{"formula": "In", "sg": "I4/mmm, tetragonal", "case": "+1.6% strain along [110], no Poisson relaxation", "xc": "GGA-PBEsol", "DOS within ~0.2 eV of EF [states/eV per atom]": 0.424, "⟨vF⟩ [10⁵ m/s]": 15.66, "direction-averaged ωp [eV]": 10.38, "ρ × λ (directional average) [10⁻¹⁶ Ω m²]": 7.450, "strain-induced change in total energy [meV/atom]": 1.453, "axial stress under uniaxial loading (tensile positive) [GPa]": 1.006, "lab value": "unstrained In (I4/mmm): plasma energy = 10.9 eV (unrestricted Drude plus two-Lorentz fit)"}
{"formula": "NiNb2", "sg": "Fmmm, orthorhombic", "xc": "HSE", "DOS within ~0.2 eV of EF [states/eV per atom]": 0.608, "⟨vF⟩ [10⁵ m/s]": 5.585}